Calculated properties

crystal & space group & system & experimental value & theory & remark & result \\
\hline
VW₂S₄Se₂ & P3m1, no. 156 & ferromagnetic & - & DFT (LDA) & - & net magnetization 0.06 μB/atom \\
WInO4 & P-3m1 & -3% biaxial strain in the (10-10) plane & - & DFT (r2SCAN) & - & volume per atom 17.7 Å3/atom \\
Pt3Mg & I4/mmm & - & - & MACE-MPA-0 (machine-learned potential) & - & K_0 162 GPa \\
Pb₃ZnS₃Se & Pmmm, no. 47 & - & - & DFT (r2SCAN) & - & DOS near E_F (about ±0.2 eV) 0.023 states/eV per atom \\
iridium monosilicide (IrSi) & Pm3̄m, no. 221 & with the lattice vectors of CoSi & - & hybrid DFT (HSE06) & - & DOS near E_F (about ±0.2 eV) 0.687 states/eV per atom; mean carrier speed at the Fermi energy 6.308 10⁵ m/s \\
chromium(III) oxychloride (CrOCl) & - & 2D sheet, -0.5% in-plane uniaxial strain perpendicular to the shortest lattice vector & - & LAK & - & net magnetization 1.00 μB/atom \\
Ta2Nb3Au & Cmmm & - & - & DFT-PBEsol & - & K_0 200 GPa \\
ordered Mg₀.₅Zn₀.₅S & Pmc2₁, no. 26 & - & - & HSE06+BSE & - & BSE refractive index at 589 nm 2.404 \\
CaMg2As2O8 & R-3 & - & - & TASK & - & electron band mass 0.53 m0 \\
Sn3P4 & P-43m & on the lattice of Ge3P4 & - & hybrid DFT (HSE06) & - & calculated minimum vertical band gap 1.026 eV \\
Mg₃CdZn₃O₇ (magnesium cadmium zinc oxide) & R3m, no. 160 & - & - & DFT (r2SCAN) & - & electron band mass 0.31 m0 \\
Zr₂Te (zirconium telluride) & Cmcm, no. 63 & - & - & DFT (r2SCAN) & - & maximum distance from Zr to its first-shell neighbors 3.220 Å \\
InFe₇CN & P4₂/mmc, no. 131 & - & - & DFT (r2SCAN) & - & DOS near E_F (about ±0.4 eV) 0.720 states/eV per atom; spin polarisation near the Fermi level -54.89 %; maximum site-projected spin moment 3.159 μB \\
HgGeH₆ & Fm3̄m, no. 225 & - & - & SevenNet-l3i5 (machine-learned potential) & without LO-TO splitting & top zone-centre optical mode 1358 1/cm \\
GaBP₂ & P3m1, no. 156 & +1.6% equibiaxial strain in (112̄0), other strain components zero & - & DFT (r2SCAN) & - & mean NN distance 2.121 Å; shortest Ga–neighbor distance in the first coordination shell 2.265 Å; maximum distance from Ga to its first-shell neighbors 2.389 Å \\
CuAgAl2Te4 & Ama2 & - & - & DFT (r2SCAN) & - & E − E(I4̄ ordering) 65.53 meV/atom \\
Cu2CoS3 & Pmmn & -0.5% uniaxial strain along [001] & - & DFT (r2SCAN) & - & maximum distance from Cu to its first-shell neighbors 2.299 Å \\
V₃GaC (vanadium gallium carbide) & Pm3̄m, no. 221 & - & - & DFT-PBEsol & - & net magnetization 0.28 μB/atom \\
Ta₂SnO₆ (tantalum tin oxide) & C2/c, no. 15 & biaxial ε_∥ = -1.5%, (010) plane & unstrained Ta2SnO6 (Cc): volume = 12.85 Å³/atom (diffraction) & DFT (r2SCAN) & - & volume per atom 12.7 Å3/atom \\
Mg₈Ag₆AlSn intermetallic & I4/mmm, no. 139 & - & - & DFT (r2SCAN) & - & density ρ 5.446 g/cm³; mean NN distance 2.867 Å; average distance from the Sn site to its 14 nearest neighbors 3.197 Å \\
MnMg₂As₂O₈ & P1̄, no. 2 & - & - & DFT-PBEsol & - & formation energy -1.84 eV/atom \\
BaPbRuGe₂ (barium lead ruthenium germanide) & I4mm, no. 107 & - & - & DFT-PBEsol & - & K_0 80 GPa \\
NbSiSe & P4/nmm & +1.6% biaxial strain in the (001) plane, other dimensions held & - & r2SCAN+D3(BJ) & - & DOS near E_F (about ±0.2 eV) 0.387 states/eV per atom; E_strain 7.958 meV/atom; mean in-plane stress (negative in compression) 4.542 GPa \\
molybdenum(III) oxide (Mo₂O₃) & R3̄c, no. 167 & uniaxial strain ∥ [112̄0]: +2% & - & DFT (r2SCAN) & - & lattice parameter c 16.73 Å; density ρ 7.520 g/cm³; mean NN distance 2.052 Å; shortest O–neighbor distance in the first coordination shell 2.052 Å; maximum distance from O to its first-shell neighbors 2.138 Å; mean ε_trans -0.560 % \\
V₆Pb₂O (vanadium lead oxide) & P3̄m1, no. 164 & - & - & DFT-PBEsol & - & DOS near E_F (about ±0.2 eV) 0.664 states/eV per atom \\
OsP₆O₁₂ & R3̄, no. 148 & - & - & optPBE-vdW & - & DOS near E_F (about ±0.4 eV) 0.292 states/eV per atom; spin polarisation near the Fermi level 38.39 %; maximum site-projected spin moment 1.375 μB \\
ordered Cd₂SnS₀.₅Te₂.₅ & P3m1, no. 156 & with the lattice vectors of Pb₄Sn₂STe₅ & - & DFT (r2SCAN) & doubtful: the gap is so narrow that the bands may be crossed or inverted & calculated minimum vertical band gap 0.469 eV \\
Co₃PdTe₈ (cobalt palladium telluride) & C2/m, no. 12 & uniaxial strain ∥ [010]: +1.6% & - & WC & - & DOS near E_F (about ±0.4 eV) 0.611 states/eV per atom \\
ordered Mg₀.₂₅Cd₀.₇₅S₀.₆₂₅Se₀.₃₇₅ & P3m1, no. 156 & with the lattice vectors of Mg₂Zn₆S₅Se₃ & - & r2SCANh & - & calculated VBM–CBM gap 2.23 eV \\
Ni₃Pt₃GeSi₂ & I4̄m2, no. 119 & - & - & MACE-MPA-0 (machine-learned potential) & - & volume per atom 14.6 Å3/atom \\
Zn₃SnS₂Se₂ & Cmm2, no. 35 & - & - & MACE-MPA-0 (machine-learned potential) & - & lowest zone-center optical phonon frequency (negative if imaginary) 32.40 1/cm \\
Fe₅Ni₆Al intermetallic & Immm, no. 71 & - & - & DFT-PBEsol & - & K_0 206 GPa \\